Computed values

[PBEsol] FeZn12 (space group Im-3): lowest optical phonon at the zone centre (negative if imaginary) = 71.37 cm⁻¹
[PBEsol] Fe6Co2Pt3Ni (space group Amm2), +1.5% biaxial strain in the (100) plane: net moment = 1.75 μB per atom
[EV93] FeUS3 (space group Cmcm, orthorhombic): density of states within about 0.2 eV of the Fermi level = 0.959 states/eV per atom, spin polarisation near the Fermi level = 93.54 %, largest spin moment on one atom = 1.939 μB
[r2SCAN+D3(BJ)] CH7P7O4 (space group Pc, monoclinic) (remark: doubtful): hole mass (harmonic mean over directions) = 1.481 m_e
[PBEsol] CoPt4Fe5 (space group P4/mmm, tetragonal): net moment = 1.72 μB per atom
[WC] cassiterite (tin dioxide), (100) plane strained biaxially by -1.5%: volume = 12.5 Å³ per atom [expt.: unstrained SnO2 (P42/mnm): volume = 11.97 Å³/atom (diffraction)]
[LDA] CrTi4N4 (space group I4/m, tetragonal), (001) plane strained biaxially by +3.6%: density of states within about 0.2 eV of the Fermi level = 0.539 states/eV per atom, spin polarisation near the Fermi level = -13.16 %, largest spin moment on one atom = 2.073 μB
[LDA] AlScLa2O6 (space group I4/m, tetragonal), cell parameters taken from La2LuAlO6: calculated band gap = 3.47 eV
[r2SCAN] NiCo5ZrGe6 (space group Cmm2, orthorhombic), (010) plane strained biaxially by -1%: lattice constant a = 5.036 Å, lattice constant b = 8.723 Å, lattice constant c = 7.656 Å, density = 8.693 g/cm³, mean distance to the nearest neighbour = 2.421 Å, shortest distance from Ge to its first shell of neighbours = 2.391 Å
[r2SCAN] Y8P4TeSe3 (space group Imm2): volume = 24.2 Å³ per atom
[EAM (force field)] Cu6Co (space group R-3, rhombohedral): lowest optical phonon at the zone centre (negative if imaginary) = 138.1 cm⁻¹
[PET-OMat-S (machine-learned potential)] Fe2Co2Al (space group R-3m) (remark: without LO-TO splitting): top optical phonon = 343 cm⁻¹
[PBEsol+DMFT] VGaF3 (space group Pm-3m), -2% biaxial strain in the (001) plane: largest lasting moment of a d shell in the paramagnet = 2.949 μB, largest instantaneous moment of a d shell = 2.989 μB
[PBEsol] MgMnCoPt (space group P-42m): volume = 13.3 Å³ per atom
[WC] In2YNaI6 (space group R3, rhombohedral) (remark: doubtful: it includes the strain energy of another functional's geometry): energy of formation = -1.13 eV per atom
[PBEsol] GaCd2AgSe4 (space group Cm, monoclinic), (010) plane strained biaxially by +1%: volume = 26.5 Å³ per atom
[r2SCAN] scandium oxide (Sc2O3) (space group P63/mmc, hexagonal): elastic constant C33 = 254.3 GPa, elastic constant C44 = 82.92 GPa, Poisson's ratio (Hill average) = 0.317, longitudinal speed of sound in a polycrystal = 8.584 km/s, transverse speed of sound in a polycrystal = 4.440 km/s, elastic Debye temperature = 640.0 K [expt.: Sc2O3 (Ia-3): Poisson's ratio = 0.288 (polycrystal, 99.8% dense, ultrasonic pulse-echo), longitudinal speed of sound = 8.8 km/s (at room temperature, by ultrasonic pulse-echo, on a polycrystal), transverse speed of sound = 4.8 km/s (at room temperature, by ultrasonic pulse-echo, on a polycrystal)]
[PBEsol+DMFT] Ni7Ge (space group Pmm2, orthorhombic): largest lasting moment of a d shell in the paramagnet = 0.298 μB, largest instantaneous moment of a d shell = 1.040 μB, mass enhancement of the quasiparticles = 1.929
[TM] monoclinic indium germanate, (100) plane strained biaxially by -2.4%: energy relative to the unstrained cell = 10.46 meV/atom, mean in-plane stress, positive in tension = -5.068 GPa
[AM05] BaNi3 (space group R-3m): density of states within about 0.2 eV of the Fermi level = 1.030 states/eV per atom, mean Fermi velocity = 2.515 10⁵ m/s
[optB86b-vdW] Y3Pd2Al (space group P4/mmm) (remark: doubtful: it includes the strain energy of another functional's geometry): energy of formation = -0.74 eV per atom
[HSE06] SrPbPBr (space group R3m, rhombohedral): energy of formation = -1.21 eV per atom
[MACE-MPA-0 (machine-learned potential)] BiSnAu (space group P3m1, trigonal): shear modulus (Hill average) = 5.86 GPa, Young's modulus (Hill average) = 16.51 GPa, elastic constant C11 = 35.44 GPa, elastic constant C12 = 23.23 GPa, elastic constant C13 = 28.66 GPa, elastic constant C33 = 42.93 GPa
[r2SCAN] MoV2O6 (space group P-31m, trigonal), cell parameters taken from Ta2MoO6: mean distance to the nearest neighbour = 2.059 Å, mean distance from the V site to its 6 nearest neighbours = 2.060 Å